First-principles data

ZrTi₂Nb₂N₅ (R3m, no. 160) was studied in PET-MAD-S 1.6 (machine-learned potential), where its bulk modulus K equals 240 GPa.
Au2CuAl (I-4m2) was studied in DFT-PBEsol, where its density of electronic states g(E) within roughly 0.2 eV on either side of the Fermi level equals 0.251 states/eV per atom, its average electron speed at the Fermi level equals 9.319 10⁵ m/s, its isotropic shear modulus μ (Hill approximation) equals 31.36 GPa, its Young's modulus (Voigt–Reuss–Hill average) equals 88.33 GPa, its elastic tensor component C11 equals 184.5 GPa and its elastic tensor component C12 equals 174.5 GPa.
Within PET-OMat-S (machine-learned potential), Ni3Ag3Sn2 (Pm) (+3.6% biaxial strain in the (001) plane, other dimensions held) is found to have a strain energy per atom of 25.05 meV per atom and an average in-plane stress (tensile positive) of 6.143 GPa.
Within DFT-PBEsol, sulvanite-type Cu₃TaTe₄ is found to have an E_form of -0.22 eV atom⁻¹.
Y₂Sc₂GaN₅ (C2/m, no. 12) (using the Y₂Sc₂InN₅ cell parameters) was studied in DFT-PBE, where its calculated band gap equals 0.63 eV.
NiCuAl₂ (P4/mmm, no. 123) was studied in DFT-r2SCAN, where its density of electronic states g(E) within roughly 0.2 eV on either side of the Fermi level equals 0.224 states/eV per atom and its average electron speed at the Fermi level equals 9.332 10⁵ m/s.
As measured, InAs (P63mc) has a highest zone-centre phonon of 217.2 cm⁻¹ (nanostructure, 78 K, Raman scattering). 2H-InAs was studied in DFT (LDA) (remark: without LO-TO splitting), where its top zone-centre optical mode equals 220 cm^-1.
Within SCAN, InAl₅As₆ (Pmm2, no. 25) is found to have a calculated band gap of 1.53 eV.
CdZnIn₄O₈ (F-43m, no. 216) was studied in MACE-MPA-0 (machine-learned potential), where its average volume per atom equals 13.9 A^3/atom.
Within PET-OMAD-S (machine-learned potential), TlAlPAs (Pmm2, no. 25) is found to have an E_form of -0.12 eV atom⁻¹.
Cu₄OS (P-43m, no. 215) (uniaxial [111] strain of +1%) was studied in DFT-PBEsol (remark: without LO-TO splitting), where its top zone-centre optical mode equals 608 cm^-1.
Cs2SiCl2F4 (I4/mmm) (-0.5% biaxial strain in the (110) plane) was studied in DFT-PBEsol, where its electron effective mass equals 0.50 m0.